{"compound": "SrAl2PbO6", "space_group": "#123", "system": "at p = 2 GPa", "method": "revTPSS", "electronic density of states near the Fermi level (within about 0.2 eV) [states/eV per atom]": 0.507}
{"compound": "rock-salt HfC", "system": "strained +2.25% in shear between [001] and [110]", "method": "vdW-DF2", "electronic density of states near the Fermi level (within about 0.2 eV) [states/eV per atom]": 0.142, "total energy per atom referenced to zero strain [meV atom⁻¹]": 3.441, "shearing stress (τ) [GPa]": 3.699}
{"compound": "L10 FePt", "system": "ε_biax = +1.5% in the (001) plane", "method": "optB88-vdW", "electronic density of states near the Fermi level (within about 0.2 eV) [states/eV per atom]": 0.729, "average electron speed at the Fermi level [10⁵ m/s]": 4.601, "degree of spin polarisation around EF [%]": -50.21, "largest local magnetic moment (spin contribution) [μB]": 2.973, "total energy per atom referenced to zero strain [meV atom⁻¹]": 6.776, "mean in-plane stress (negative in compression) [GPa]": 3.594, "measured": "FePt (P4/mmm): ordered moment = 2.8 μB (for Fe, by neutron diffraction, on a bulk sample)"}
{"compound": "PtNi3Si4", "space_group": "#146", "system": "at p = 12 GPa", "method": "MS2", "electronic density of states near the Fermi level (within about 0.2 eV) [states/eV per atom]": 0.325}
{"compound": "SbNbTe4", "space_group": "#187", "system": "[1-100] axis strained uniaxially by +2.4%", "method": "LDA", "electronic density of states near the Fermi level (within about 0.2 eV) [states/eV per atom]": 0.853, "total energy per atom referenced to zero strain [meV atom⁻¹]": 1.400, "uniaxial stress σ (positive in tension) [GPa]": 0.815}
{"compound": "TiWSi4", "space_group": "#38", "system": "uniaxial [001] strain of -3.6%, laterally clamped", "method": "r²SCAN", "electronic density of states near the Fermi level (within about 0.2 eV) [states/eV per atom]": 0.459, "total energy per atom referenced to zero strain [meV atom⁻¹]": 15.55, "uniaxial stress σ (positive in tension) [GPa]": -10.59}
{"compound": "KCu4O3", "space_group": "#123", "method": "SCAN", "electronic density of states near the Fermi level (within about 0.2 eV) [states/eV per atom]": 0.594}
{"compound": "Li3RuC4", "space_group": "#71", "system": "in the Sc3RuC4 lattice", "method": "vdW-DF", "electronic density of states near the Fermi level (within about 0.2 eV) [states/eV per atom]": 0.303}
{"compound": "RuWCN", "space_group": "Pmm2", "method": "GGA-PBEsol", "electronic density of states near the Fermi level (within about 0.2 eV) [states/eV per atom]": 0.742, "average electron speed at the Fermi level [10⁵ m/s]": 3.139}
{"compound": "Ti2CoCu", "space_group": "#123", "system": "[100] axis strained uniaxially by +1%", "method": "GGA-PBEsol", "electronic density of states near the Fermi level (within about 0.2 eV) [states/eV per atom]": 1.158, "average electron speed at the Fermi level [10⁵ m/s]": 2.683, "total energy per atom referenced to zero strain [meV atom⁻¹]": 0.309, "uniaxial stress σ (positive in tension) [GPa]": 1.254}
{"compound": "ScNbSn4", "space_group": "#97", "system": "ε_biax = -0.75% in the (110) plane", "method": "GGA-PBEsol", "electronic density of states near the Fermi level (within about 0.2 eV) [states/eV per atom]": 0.741, "total energy per atom referenced to zero strain [meV atom⁻¹]": 1.284, "mean in-plane stress (negative in compression) [GPa]": -1.164}
{"compound": "HgPCl", "space_group": "#8", "system": "in the HgPBr lattice", "method": "PBE+D3(BJ)", "electronic density of states near the Fermi level (within about 0.2 eV) [states/eV per atom]": 0.096}